HfMoO5 (I4mm, no. 107)
functional: revTPSS
remark: doubtful: it includes the strain energy of another functional's geometry
formation energy from the elements: -2.35 eV/atom

Zr5SiN8 (I-4, no. 82)
functional: GGA-PBEsol
formation energy from the elements: -1.39 eV/atom

SrAl2B2Se7 (R32)
functional: rSCAN
formation energy from the elements: -0.75 eV/atom

CrMnB8 (C2/m, no. 12)
functional: PW91
remark: doubtful: it includes the strain energy of another functional's geometry
formation energy from the elements: -0.28 eV/atom

Hf2VN3 (Immm, no. 71), spins ferromagnetic
functional: GGA-PBE
remark: doubtful: it includes the strain energy of another functional's geometry
formation energy from the elements: -1.48 eV/atom

ordered W0.5Mo0.5 (Cmmm, no. 65)
functional: RPBE
formation energy from the elements: 0.00 eV/atom

Al2Pt (I4/mcm)
functional: LDA
formation energy from the elements: -0.73 eV/atom
lab value: Al2Pt (Fm-3m): formation enthalpy -252 kJ/mol, or -0.8706 eV/atom (quoted from the de Boer and Pretorius compilations)

LiCuS (F-43m)
functional: PBEsol+D3(BJ)
formation energy from the elements: -0.83 eV/atom

GaNbC2 (P63mc)
functional: GGA-PBEsol
formation energy from the elements: 0.36 eV/atom

Ba2SrZr3O9 (Cmmm, no. 65)
functional: r²SCAN
formation energy from the elements: -3.58 eV/atom

Li2ScNbRh4 (R-3m, no. 166)
functional: PET-OMat-S (machine-learned potential)
formation energy from the elements: -0.53 eV/atom

ordered Zr0.5Ti0.5Si (Pmmn, no. 59)
functional: GGA-PBEsol
formation energy from the elements: -0.64 eV/atom

ordered Ga0.75Al0.25N (Cm, no. 8)
functional: GGA-PBE
remark: doubtful: it includes the strain energy of another functional's geometry
formation energy from the elements: -0.67 eV/atom

Ga3PAs2 (Cc)
functional: GGA-PBEsol
remark: doubtful: it includes the strain energy of another functional's geometry
formation energy from the elements: -0.33 eV/atom

Pd4B3 (C2/c, no. 15)
functional: GGA-PBEsol
formation energy from the elements: -0.11 eV/atom

ScCuCo2S4 (P4/mmm, no. 123)
functional: GGA-PBE
formation energy from the elements: -0.43 eV/atom

HgMnF5 (P2_1/c, no. 14)
functional: PBE+U
formation energy from the elements: -2.29 eV/atom

K4SnS4 (P-43m, no. 215)
functional: GGA-PBE
formation energy from the elements: -0.95 eV/atom

TiMo3S4Se4 (Pm, no. 6)
functional: vdW-DF-cx
remark: doubtful: it includes the strain energy of another functional's geometry
formation energy from the elements: -0.97 eV/atom

Bi3SbSeTe5 (Cm)
functional: PET-OMAD-S (machine-learned potential)
formation energy from the elements: -0.22 eV/atom

Li2TaAsO6 (R3)
functional: GGA-PBE
formation energy from the elements: -2.09 eV/atom

ordered Hf0.25Zr0.75Se2 (P1, no. 1)
functional: GGA-PBEsol
formation energy from the elements: -1.26 eV/atom

MnAl (Pm-3m, no. 221)
functional: PET-OMat-S (machine-learned potential)
remark: not the ground state
formation energy from the elements: -0.27 eV/atom
lab value: MnAl (phase not stated): formation enthalpy -43.4 kJ/mol

TiNi2Ag (Fm-3m, no. 225)
functional: GGA-PBEsol
formation energy from the elements: -0.16 eV/atom

ordered InP0.5As0.5 (Pm, no. 6), Pm order with 44% unlike pairs
functional: PET-OMAD-S (machine-learned potential)
formation energy from the elements: -0.20 eV/atom

TaMnGa2 (Cmmm)
functional: GGA-PBEsol
formation energy from the elements: -0.12 eV/atom

Ti6IrAu (Pm-3, no. 200)
functional: WC
remark: doubtful: it includes the strain energy of another functional's geometry
formation energy from the elements: -0.49 eV/atom

InScO3 (Cm, no. 8)
functional: SevenNet-l3i5+D3(BJ) (machine-learned potential)
formation energy from the elements: -2.55 eV/atom

ordered Ga0.6In0.4Sb (R3m, no. 160)
functional: GGA-PBEsol
formation energy from the elements: -0.08 eV/atom

La2FeScO6 (P4/mmm)
functional: LDA
formation energy from the elements: -3.21 eV/atom

ordered Ba0.5Ca0.5MnBi2 (P4mm, no. 99)
functional: r²SCAN
remark: not the ground state; doubtful: it includes the strain energy of another functional's geometry
formation energy from the elements: -0.46 eV/atom

WPF (P-6m2, no. 187)
functional: rev-vdW-DF2
formation energy from the elements: -0.43 eV/atom